## chalcopyrite zinc silicon phosphide
r²SCAN+D3 results
a-axis lattice constant: 5.351 Å
c: 10.416 Å
experiment: a = 5.4, c = 10.44 Å

## Ta2AlC MAX phase
r²SCAN+D3 results
a-axis lattice constant: 3.063 Å
c: 13.873 Å
experiment: a = 3.07, c = 13.8 Å (MAX phase)

## CsYHgSe3 (Cmcm)
MS2 results
a-axis lattice constant: 4.252 Å
lattice parameter b: 16.144 Å
c: 11.036 Å
experiment: a = 4.223, b = 15.839, c = 10.997 Å (153 K, diffraction, on the paper's own axes)

## γ-copper(I) bromide (F-43m, #216)
PBEsol results
a-axis lattice constant: 5.585 Å
experiment: a = 5.68 Å (cubic)

## CdCl2-type cobalt chloride (R-3m, #166)
r2SCAN results
a-axis lattice constant: 3.548 Å
c: 17.922 Å
experiment: a = 3.544 Å (CdCl2 type)

## CeRu2Si2 (I4/mmm)
HSE06+D3 results
a-axis lattice constant: 4.155 Å
c: 9.546 Å
experiment: a = 4.192, c = 9.78 Å (ThCr2Si2 type)

## Th7Rh3 (P63mc)
r²SCAN+rVV10 results
a-axis lattice constant: 9.945 Å
c: 6.266 Å
experiment: a = 10.02 Å (D10_2)

## silver orthovanadate (C2/c, #15)
PBE0 results
a-axis lattice constant: 10.645 Å
lattice parameter b: 5.074 Å
c: 10.183 Å
β: 116.85 deg
experiment: a = 10.176, b = 4.978, c = 10.214 Å (single crystal, 100 K, single-crystal X-ray diffraction, on the paper's own axes)

## TlInP2Se6 (P-1)
HSE06 results
remark: it relaxed far from the starting structure
a-axis lattice constant: 6.537 Å
lattice parameter b: 8.242 Å
c: 12.271 Å
lattice angle α: 103.52 deg
β: 94.37 deg
unit-cell parameter γ: 107.43 deg

## KLuW2O8 (C2/c)
B3LYP results
a-axis lattice constant: 10.909 Å
lattice parameter b: 10.373 Å
c: 7.589 Å
β: 131.45 deg
experiment: a = 10.576, b = 10.214, c = 7.487 Å (single crystal, single-crystal X-ray diffraction, on the paper's own axes)

## Li2In2GeSe6 (Cc, #9)
PBEsol results
a-axis lattice constant: 12.669 Å
lattice parameter b: 7.463 Å
c: 12.626 Å
β: 110.30 deg
experiment: a = 12.723, b = 7.453, c = 12.67 Å (single crystal, 296 K, single-crystal diffraction, on the paper's own axes)

## CsHoZnTe3 (Cmcm)
r²SCAN+D3 results
a-axis lattice constant: 4.366 Å
lattice parameter b: 16.806 Å
c: 11.576 Å
experiment: a = 4.376, b = 16.721, c = 11.582 Å (153 K, X-ray diffraction, on the paper's own axes)